Simulation summary

crystal; symmetry; case; method; remark; result; experiment
monoclinic cobalt metavanadate; C2/m, #12; molybdenum dopant on a vanadium site, sublattice concentration 1/6; PBEsol+U; -; "computed widest gap near the Fermi level 0.410 eV; computed gap between filled and empty levels 0.300 eV"; -
rhombohedral manganese(II) oxide; R-3m, #166; neutral oxygen interstitial, supercell of 28 atoms; DFT-PBEsol; doubtful; computed widest gap near the Fermi level 0.247 eV; undoped MnO (Fm-3m): band gap = 3.7 eV
WMoSSe3; P3m1; neutral Se vacancy (site 3 of 3), 24-atom cell; PBE0; -; "computed widest gap near the Fermi level 1.175 eV; computed gap between filled and empty levels 1.175 eV"; -
trigonal ordered MoS₀.₅SeTe₀.₅; P3m1, #156; -; vdW-DF-C09; -; "computed widest gap near the Fermi level 0.366 eV; computed gap between filled and empty levels 0.366 eV"; -
cubic cesium tin(IV) iodide; Fm-3m, #225; titanium dopant on a tin site, sublattice concentration 1/4; rSCAN; -; "computed widest gap near the Fermi level 0.630 eV; computed gap between filled and empty levels 0.630 eV"; -
tetragonal ordered BeGe₀.₅Si₀.₅As₂; I-4, #82; neutral silicon-on-beryllium antisite defect (site 2 of 2), supercell of 40 atoms; DFT-PBE; -; "computed widest gap near the Fermi level 0.532 eV; computed gap between filled and empty levels 0.000 eV"; -
rhombohedral CrCl3; R-3; Mn substituting for Cr, 1 in 8; hybrid DFT (HSE06); doubtful; computed widest gap near the Fermi level 1.454 eV; undoped CrCl3 (R-3): optical gap = 1.76 eV (single crystal, low-temperature absorbance)
trigonal calcium zirconate; P3m1, #156; neutral oxygen interstitial, (0001) biaxial strain ε = +2% (indexed on the ordered crystal's axes), 30 atoms per cell; HSE06@PBE; -; "computed widest gap near the Fermi level 5.189 eV; computed gap between filled and empty levels 5.189 eV"; -